Q: What does r2SCAN give for the (010) facet of LaSbP2 [Cm] (thickness t = 15.9 Å) (remark: doubtful: the gap is so narrow that the bands may be crossed or inverted)?
A: The computed band gap E_g is 0.1 eV.

Task: estimate the HSE06 result for the (010) facet of ZnSnAsSb [Cc] (thickness t = 8.6 Å).
Answer: computed band gap E_g 0.9 eV

Q: What does HSE06 give for the (010) facet of TiNiSi-type MnCoGe (thickness t = 3.7 Å)?
A: The computed band gap E_g is 0.0 eV.

Task: estimate the PBEsol result for the (100) facet of intermetallic Pd5Zn2Al [I4/mmm] (thickness t = 6.0 Å).
Answer: computed band gap E_g 0.0 eV

Task: estimate the HSE06 result for a (11-20)-cut slab of Zr4CSb2As (thickness ≈ 7 Å, P substituted for the outermost Sb).
Answer: computed band gap E_g 0.0 eV

Q: What does r2SCAN+rVV10 give for Ag4Hg2SiGeS8 [Pm]?
A: The computed band gap E_g is 0.8 eV.

Q: What does HISS give for a (10-10)-cut slab of intermetallic La3Pt2NiSn3 (slab thickness of about 13 Å, indexed in the ordered cell, La atoms nearest the surface replaced with Lu)?
A: The computed band gap E_g is 0.0 eV.

Q: What does LDA (VWN) give for the (100) facet of intermetallic MgPd2 [Pnma] (thickness t = 10.9 Å)?
A: The computed band gap E_g is 0.0 eV.

Task: estimate the HISS result for the (100) surface of RbCl2 [I4/mmm] (4.5 Å film).
Answer: computed band gap E_g 4.6 eV

Q: What does MGGAC give for the (010) facet of dinickel silicide (Ni2Si) [Pmmn] (thickness t = 7.5 Å)?
A: The computed band gap E_g is 0.0 eV.
As measured, bulk Ni2Si (Pnma) has a band gap of 0 eV (metallic, no gap).

Task: estimate the HSE06+D3(BJ) result for an isolated sheet of Bi2Sb4S4Te5 [Cm] (2-layer stack).
Answer: computed band gap E_g 0.7 eV

Q: What does HSE06 give for the (11-20) facet of Nb2CSb [R-3m] (thickness t = 6.5 Å)?
A: The computed band gap E_g is 0.0 eV.

Q: What does HSE06 give for the (010) facet of strontium trisulfide (SrS3) [Aea2] (thickness t = 12.1 Å)?
A: The computed band gap E_g is 2.2 eV.

Q: What does PBEsol+DMFT give for the (10-10) surface of NiCu5 [P-3m1] (4.3 Å film)?
A: The computed band gap E_g is 0.0 eV.

Q: What does HISS give for zircon-type ScVO4 [I41/amd]?
A: The computed band gap E_g is 5.0 eV.
Experimentally, ScVO4 (I41/amd) has an optical gap of 3.49 eV (77 K, lowest band of the luminescence excitation spectrum).

Q: What does HSE06 give for the (100) facet of intermetallic LaAg4Al2 [I4/mmm] (thickness t = 10.4 Å)?
A: The computed band gap E_g is 0.0 eV.

Task: estimate the GLLB-SC result for Mg2Ge2PAs3 [C2].
Answer: computed band gap E_g 2.0 eV

Task: estimate the HSE06 result for the (11-20) facet of Hf3O (hafnium oxide) [P6322] (thickness t = 11.0 Å).
Answer: computed band gap E_g 0.0 eV

Q: What does HISS give for the (11-20) facet of MgPbSnS3 (magnesium lead tin sulfide) [P3m1] (thickness t = 5.9 Å)?
A: The computed band gap E_g is 0.8 eV.

Q: What does PBEsol give for intermetallic TiV2Nb2Cr2 [C2/m]?
A: The computed band gap E_g is 0.0 eV.

Task: estimate the MS0 result for the (11-20) facet of intermetallic CaSn2 [R-3m] (thickness t = 11.1 Å).
Answer: computed band gap E_g 0.0 eV

Q: What does HISS give for Sr2Pb4TeSe5 [C2/m]?
A: The computed band gap E_g is 1.7 eV.

Task: estimate the HISS result for intermetallic IrCo5Al6 [Cmmm].
Answer: computed band gap E_g 0.0 eV

Task: estimate the HSE06 result for the (10-10) facet of LiRhSe2 (lithium rhodium selenide) [P-3m1] (thickness t = 9.8 Å).
Answer: computed band gap E_g 0.5 eV

Task: estimate the LDA result for the (100) facet of Cd3Zn2S3Te2 [I-4m2] (thickness t = 6.3 Å).
Answer: computed band gap E_g 1.0 eV

Q: What does r2SCAN give for the (11-20) facet of intermetallic Mn3Fe2Co2 [R3m] (thickness t = 3.6 Å)?
A: The computed band gap E_g is 0.0 eV.

Q: What does r2SCAN give for the (010) facet of intermetallic CaScNi2Al4 [Amm2] (thickness t = 8.0 Å)?
A: The computed band gap E_g is 0.0 eV.

Q: What does PBEsol give for TaGe2 [Fmmm]?
A: The computed band gap E_g is 0.0 eV.
Experiment gives TaGe2 (C40, P6222) a band gap of 0 eV (a metal, no gap).

Task: estimate the HSE06 result for the (100) facet of cadmium telluride (CdTe) [Pnma] (thickness t = 14.1 Å).
Answer: computed band gap E_g 1.4 eV
In the lab, bulk CdTe (F-43m) shows a band gap of 1.56 eV (bulk).

Task: estimate the HSE06 result for CaAgAuGeS2Se2 [C2].
Answer: computed band gap E_g 1.8 eV

Q: What does HSE06 give for intermetallic MnFeZnAl [Pmmm]?
A: The computed band gap E_g is 0.0 eV.

Task: estimate the HSE12 result for the (110) facet of KAuC2 (potassium gold carbide) [P4/mmm] (thickness t = 14.9 Å).
Answer: computed band gap E_g 3.1 eV